Computed values

[BLYP] Mn3B4 in Immm: cell length a = 2.972 Å, lattice parameter b = 3.053 Å, cell parameter along the c axis = 12.737 Å [experiment: a = 2.96, b = 3.032, c = 12.86 Å (diffraction, on the paper's own axes)]
[r2SCAN0] Hg3Tl2Se4 in C2/c: E_f = -0.41 eV/atom